Calculated properties

NiNbO4 [I41md, No. 109]
functional: Boltzmann equation in r²SCAN
remark: without scattering by spins
κ_L,max/κ_L,min at room temperature (r2SCAN, BTE): 1.34
300 K lattice thermal conductivity (LTC) in the lowest-κ direction from r2SCAN Boltzmann transport calculations: 5.25 W m-1 K-1
lattice thermal conductivity (κ_xx + κ_yy + κ_zz)/3 at room temperature in r2SCAN: 5.84 W m-1 K-1

zinc-blende GaSb
functional: DFT-r2SCAN
electron-phonon coupling strength calculated with r2SCAN at a hole concentration of 0.1 per atom: 0.30
r2SCAN logarithmically averaged phonon energy ħω_log at a doping of 0.1 holes per atom: 13.2 meV
superconducting critical temperature T_c at a hole doping of 0.1 per atom (anisotropic theory, r2SCAN): 0.0 K
r2SCAN T_c for p-type doping of 0.1 holes per atom: 0.0 K
observed: GaSb (β-Sn type): superconducting temperature = 4.2 K (high-pressure phase retained at 1 bar, made at 67 kbar and 473 K)

Hf3C2O [C2/m, No. 12]
functional: DFT-PBEsol
G: 159 GPa
Young's modulus: 389 GPa

BaW2O6 [C2/m]
functional: r²SCAN+U
volume: 15.7 Å³ per atom

B2 FeCo
functional: OFR2
calculated band gap: 0.00 eV
observed: FeCo (phase not stated): band gap = 0 eV (metallic, no gap)

Ba2TmNbO6 [Fm-3m]
functional: DFT-r2SCAN
remark: 4f moments left out
magnetic moment per atom: 0.00 μB/atom

CdInAlSe4 [I-4, No. 82]
functional: r²SCAN+rVV10
magnetic moment per atom: 0.00 μB/atom

Fe4Pt5 [I4/mmm]
functional: DFT-r2SCAN
remark: the magnetic order is undecided
largest atomic magnetic moment: 3.34 μB
μ_0M: 1.36 T
magnitude of the spin polarization at the Fermi level: 52 %

Nd4NiMn3O12 [P-1, No. 2]
functional: r²SCAN+U with the gap of HSE06, with independent particles
k (film, λ = 365 nm): 0.38
refractive index n of the film at 365 nm: 2.23

TaNiP2 [Pnma, No. 62]
functional: DFT-r2SCAN
density: 9.18 g/cm^3
formation energy with respect to competing phases: 8 meV atom⁻¹
E_coh: 5.59 eV atom⁻¹
N(E_F): 0.26 per eV per atom

NOCl [P21/m, No. 11]
functional: DFT-HSE06
calculated band gap: 2.78 eV

HfNb5C5 [C2/m, No. 12]
functional: DFT-r2SCAN
width of the hyperbolic energy window: 0.00 eV
chroma in the L*a*b* color space: 6
L* value: 77
CIELAB a*: -1
color coordinate b*: 6
lowest plasma energy ħω_p over all polarisations: 3.02 eV

O-Ti2NbAl
functional: DFT-r2SCAN
relative width of the superconducting gap distribution on the Fermi surface in r2SCAN, with any spin-orbit coupling correction: 67 %
clean-limit London penetration depth (r2SCAN, with any spin-orbit correction): 85 nm
ξ_0 (clean limit, r2SCAN + any SOC correction): 246 nm
λ⟨ω²⟩ (r2SCAN, with any SOC correction): 247 meV²
α²F-weighted log-average phonon energy from r2SCAN, including any correction for SOC: 20.1 meV

MgCd4Se5 [I-4, No. 82], (210)-oriented surface
functional: r²SCAN+rVV10
surface energy σ: 0.51 J/m^2

Bi4Te3Se3 [R3m, No. 160]
functional: r²SCAN+D4
bulk modulus K: 29 GPa

anti-CdI2-type Ta2C
functional: DFT-r2SCAN
formation energy per atom: -0.70 eV atom⁻¹
observed: formation enthalpy = -200.4 kJ/mol (powder, 298 K, torsion-effusion CO equilibrium pressures at 1740-1900 K)

SrZn2O3 [Pmn21, No. 31]
functional: DFT-r2SCAN
magnetic moment per atom: 0.00 μB/atom

CaIn2P2 [P63/mmc, No. 194], temperature: 600, carriers: electrons, doping: 19
functional: strained cells' stresses (r²SCAN+rVV10)
P-wave modulus (AMSET input): 116 GPa

TlPb3Se4 [Cmmm, No. 65]
functional: r²SCAN+rVV10
formation energy per atom: -0.57 eV atom⁻¹

ScTaN2 [R-3m]
functional: DFT-r2SCAN
G: 167 GPa
Young's modulus: 418 GPa

Bi4O5Cl2 [P21/c, No. 14], (100)-oriented surface
functional: r²SCAN+rVV10
surface energy σ: 0.29 J/m^2

W3B [Cmcm], (011) surface
functional: DFT-r2SCAN
electron work function: 4.72 eV

MgHgTe2 [P-4m2, No. 115]
functional: r²SCAN+rVV10
formation energy per atom: -0.58 eV atom⁻¹

Mg2SnSiN4 [I-42m, No. 121]
functional: a model fitted to full electron-phonon transport (PBEsol, on bands fitted to HSE06's)
maximum p-type power factor (direction-averaged, from a model fitted to full matrix elements): 13 μW/(cm K²)